DFT results

## monoclinic FeSb₂F₈ in C2/m, monoclinic
DFT-HSE06 results
lattice parameter a: 9.600 Å
unit-cell edge length b: 7.084 Å
unit-cell parameter c: 5.387 Å
crystallographic density D_x: 4.319 g cm⁻³
mean nearest-neighbour distance: 2.014 Å
mean nearest-neighbour (NN) distance of antimony for a coordination number of 8: 2.545 Å

## orthorhombic VNb₂TaN₄ in Pmm2, orthorhombic, hafnium substituting for tantalum, 1 in 4
DFT-r2SCAN results
lattice parameter a: 2.920 Å
unit-cell edge length b: 5.650 Å
unit-cell parameter c: 5.032 Å
average distance from the dopant site to its 6 nearest neighbors: 2.210 Å
change in cell volume per atom: 0.553 %

## tetragonal Al₅CuHf in P4/mmm, tetragonal
DFT-r2SCAN results
lattice parameter a: 4.122 Å
unit-cell parameter c: 6.760 Å

## tetragonal TiYGe in I4/mmm, tetragonal
DFT-r2SCAN results
lattice parameter a: 4.057 Å
unit-cell parameter c: 15.44 Å
crystallographic density D_x: 5.474 g cm⁻³
mean nearest-neighbour distance: 2.839 Å
closest atom–atom distance: 2.768 Å
experiment: a = 4.049, c = 15.258 Å (diffraction)

## orthorhombic VMgO₃ in Cmcm, orthorhombic, cobalt substituting for magnesium, 1 in 6
DFT-HSE06 results
lattice parameter a: 5.268 Å
unit-cell edge length b: 10.07 Å
unit-cell parameter c: 5.222 Å
average distance from the dopant site to its 5 nearest neighbors: 2.039 Å
change in cell volume per atom: 0.227 %

## monoclinic AlRb₆Sb₃ in P2₁/m, monoclinic
DFT-r2SCAN results
lattice parameter a: 10.70 Å
unit-cell edge length b: 6.271 Å
unit-cell parameter c: 12.43 Å

## tetragonal In₈Au in I4/mmm, tetragonal
DFT-PBEsol results
lattice parameter a: 9.823 Å
unit-cell parameter c: 4.494 Å
crystallographic density D_x: 8.544 g cm⁻³
mean nearest-neighbour distance: 3.152 Å
closest atom–atom distance: 3.116 Å

## tetragonal GaNiZr₄ in I422, tetragonal
DFT-PBEsol results
lattice parameter a: 6.672 Å
unit-cell parameter c: 5.028 Å

## γ-titanium aluminide in P4/mmm, tetragonal, ruthenium substituting for titanium, 6.25% Ru
DFT-r2SCAN results
lattice parameter a: 2.798 Å
unit-cell parameter c: 4.053 Å
average distance from the dopant site to its 12 nearest neighbors: 2.785 Å
change in cell volume per atom: -1.184 %

## Mg5VO6 in C2/m, S substituting for O (site 2 of 2), 1 in 18
DFT-HSE06 results
lattice parameter a: 5.256 Å
unit-cell edge length b: 9.104 Å
unit-cell parameter c: 5.251 Å
average distance from the dopant site to its 6 nearest neighbors: 2.302 Å
change in cell volume per atom: 4.816 %

## hexagonal InAuZr in P6₃/mmc, hexagonal
DFT-r2SCAN results
lattice parameter a: 4.816 Å
unit-cell parameter c: 6.107 Å
crystallographic density D_x: 10.91 g cm⁻³
mean nearest-neighbour distance: 2.872 Å
closest atom–atom distance: 2.781 Å

## chalcopyrite silver indium diselenide, beryllium substituting for silver, 1 in 8
DFT-r2SCAN results
lattice parameter a: 6.072 Å
unit-cell parameter c: 11.93 Å
average distance from the dopant site to its 4 nearest neighbors: 2.296 Å
change in cell volume per atom: -2.028 %

## orthorhombic Al₂In₃PAs₄ in Imm2, orthorhombic, tin substituting for arsenic (site 4 of 4), 1 in 20
DFT-r2SCAN results
lattice parameter a: 4.145 Å
unit-cell edge length b: 4.175 Å
unit-cell parameter c: 29.77 Å
average distance from the dopant site to its 4 nearest neighbors: 2.729 Å
change in cell volume per atom: 0.950 %

## monoclinic Tl₅Cl₃Br₂ in C2/m, monoclinic
DFT-HSE06 results
lattice parameter a: 16.62 Å
unit-cell edge length b: 4.557 Å
unit-cell parameter c: 11.91 Å
crystallographic density D_x: 5.876 g cm⁻³
mean nearest-neighbour distance: 3.154 Å
β (conventional cell): 126.2 deg

## triclinic Au₅Pd₄Sc in P1̄, triclinic
DFT-r2SCAN results
lattice parameter a: 4.874 Å
unit-cell edge length b: 5.717 Å
unit-cell parameter c: 6.453 Å
crystallographic density D_x: 14.61 g cm⁻³
mean nearest-neighbour distance: 2.796 Å
closest atom–atom distance: 2.773 Å

## trigonal ZrHf₂SeTe₅ in P3m1, trigonal, bismuth substituting for hafnium (next to 6 Te), 1 in 8
r²SCAN+D3(BJ) results
lattice parameter a: 3.971 Å
unit-cell parameter c: 20.06 Å
average distance from the dopant site to its 6 nearest neighbors: 3.031 Å
change in cell volume per atom: 1.908 %

## tetragonal indium monotelluride in I4/mcm, tetragonal, iodine substituting for tellurium, 1 in 16
DFT-r2SCAN results
lattice parameter a: 8.634 Å
unit-cell parameter c: 7.217 Å
average distance from the dopant site to its 2 nearest neighbors: 2.987 Å
change in cell volume per atom: 1.227 %

## orthorhombic Al₃GaPSb₃ in Amm2, orthorhombic
DFT-r2SCAN results
lattice parameter a: 4.233 Å
unit-cell edge length b: 8.478 Å
unit-cell parameter c: 11.97 Å

## trigonal Cd₂RaAs₂ in P3̄m1, trigonal, silicon substituting for arsenic, 25% Si
DFT-r2SCAN results
lattice parameter a: 4.546 Å
unit-cell parameter c: 8.042 Å
average distance from the dopant site to its 4 nearest neighbors: 2.726 Å
change in cell volume per atom: -0.179 %

## SnGe13C2 in Cm, Al substituting for Ge (site 1 of 13), 1 in 39
DFT-r2SCAN results
lattice parameter a: 6.716 Å
unit-cell edge length b: 3.879 Å
unit-cell parameter c: 25.72 Å
average distance from the dopant site to its 4 nearest neighbors: 2.418 Å
change in cell volume per atom: 0.042 %

## orthorhombic calcium tin oxide, iron substituting for tin, 1 in 8
DFT-r2SCAN results
lattice parameter a: 5.671 Å
unit-cell edge length b: 7.822 Å
unit-cell parameter c: 5.493 Å
average distance from the dopant site to its 6 nearest neighbors: 1.966 Å
change in cell volume per atom: -1.517 %

## stannite CZGSe in I4̄2m, tetragonal, silicon substituting for selenium, 1 in 16
DFT-r2SCAN results
lattice parameter a: 5.559 Å
unit-cell parameter c: 11.23 Å
change in cell volume per atom: -0.376 %

## monoclinic Ge₂Si₃C₃ in Pm, monoclinic
DFT-r2SCAN results
lattice parameter a: 4.793 Å
unit-cell edge length b: 3.136 Å
unit-cell parameter c: 6.927 Å
crystallographic density D_x: 4.236 g cm⁻³
mean nearest-neighbour distance: 1.866 Å
mean nearest-neighbour (NN) distance of silicon for a coordination number of 2: 1.909 Å

## Sc2MnS4 in C2/m, Cl substituting for S (4-fold site), 1 in 16
DFT-r2SCAN results
lattice parameter a: 13.49 Å
unit-cell edge length b: 3.666 Å
unit-cell parameter c: 6.417 Å
average distance from the dopant site to its 4 nearest neighbors: 2.702 Å
change in cell volume per atom: -0.250 %

## HfZr2N in R-3m, F substituting for N, 1 in 7
DFT-r2SCAN results
lattice parameter a: 3.244 Å
unit-cell parameter c: 23.66 Å
average distance from the dopant site to its 6 nearest neighbors: 2.411 Å
change in cell volume per atom: 0.569 %

## orthorhombic AuRu₂Y₅ in Fmmm, orthorhombic
DFT-r2SCAN results
lattice parameter a: 10.74 Å
unit-cell edge length b: 10.74 Å
unit-cell parameter c: 13.45 Å

## monoclinic GaCoFe₂C in P2/m, monoclinic, zinc substituting for gallium, 1 in 6
DFT-r2SCAN results
lattice parameter a: 3.786 Å
unit-cell edge length b: 3.785 Å
unit-cell parameter c: 3.782 Å
average distance from the dopant site to its 12 nearest neighbors: 2.692 Å
change in cell volume per atom: -0.045 %

## orthorhombic Ge₆Si₅C in Pmm2, orthorhombic, indium substituting for silicon (site 2 of 5), 1 in 20
DFT-r2SCAN results
lattice parameter a: 3.791 Å
unit-cell edge length b: 3.825 Å
unit-cell parameter c: 16.24 Å
average distance from the dopant site to its 4 nearest neighbors: 2.527 Å
change in cell volume per atom: 1.188 %

## monoclinic lutetium orthosilicate in P2₁/c, monoclinic, tin substituting for silicon, 1 in 4
DFT-r2SCAN results
lattice parameter a: 9.173 Å
unit-cell edge length b: 6.729 Å
unit-cell parameter c: 6.636 Å
average distance from the dopant site to its 4 nearest neighbors: 1.932 Å
change in cell volume per atom: 4.034 %

## monoclinic Nb₃Ti₃Zr in P2₁/m, monoclinic
DFT-r2SCAN results
lattice parameter a: 7.262 Å
unit-cell edge length b: 4.775 Å
unit-cell parameter c: 8.109 Å
crystallographic density D_x: 6.634 g cm⁻³
mean nearest-neighbour distance: 2.716 Å
β (conventional cell): 113.9 deg

## CdZnO2 in P2
DFT-r2SCAN results
lattice parameter a: 4.907 Å
unit-cell edge length b: 4.851 Å
unit-cell parameter c: 7.454 Å

## CsSnTe2S in P-1, K substituting for Cs, 25% K
DFT-r2SCAN results
lattice parameter a: 7.419 Å
unit-cell edge length b: 8.060 Å
unit-cell parameter c: 8.079 Å
average distance from the dopant site to its 2 nearest neighbors: 3.269 Å
change in cell volume per atom: -1.461 %